Calculated properties

A-La2O3, (0001) plane strained biaxially by -0.8% by PET-OMat-S+D3(BJ) (machine-learned potential) (remark: without LO-TO splitting) → highest Γ-point phonon frequency 441 1/cm; vs observed: unstrained La2O3 (P-3m1): highest zone-centre phonon 408 cm⁻¹ (single crystal, Raman spectroscopy)
KLiTa2O6 (potassium lithium tantalum oxide) (space group R3m, rhombohedral) by LDA → calculated electronic band gap 1.97 eV
Cu4GeP10 (space group R3m, rhombohedral) by PBE+D3 → average DOS within approximately ±0.4 eV of the Fermi level 0.096 states/eV per atom
CuMnOS (space group Pm, monoclinic) by PET-OMat-S (machine-learned potential) (remark: doubtful) → Voigt–Reuss–Hill shear modulus 20.14 GPa, isotropic Young's modulus in the Voigt–Reuss–Hill (VRH) scheme 55.55 GPa, maximum zone-centre phonon frequency ω_max of the modelled cell 443.7 1/cm, ν_VRH 0.379, longitudinal wave speed c_L in a polycrystal 4.700 km s⁻¹, isotropic aggregate V_S 2.073 km s⁻¹
Co4GeSi3 (space group R3, rhombohedral) by GFN1-xTB (tight binding) → mean atomic volume 11.6 Å³ per atom
InGaAlN3 (indium gallium aluminum nitride) (space group Cm, monoclinic) by GGA-PBE → lowest q = 0 optical phonon frequency ν_opt (minus sign if imaginary) 87.51 1/cm
wurtzite MgO (space group P6_3mc, hexagonal), [1-100]–[11-20] shear strain: +1.12% by GGA-PBEsol → mean nearest-neighbour distance 1.973 Å, shortest center-to-vertex distance in the O coordination polyhedron 1.973 Å, longest O–X distance (X = first-shell neighbor) 1.993 Å
NaMgAs (sodium magnesium arsenide) (space group P4/nmm, tetragonal), -2.25% equibiaxial strain in (001), other strain components zero by GGA-PBEsol → calculated E_g (direct) 1.120 eV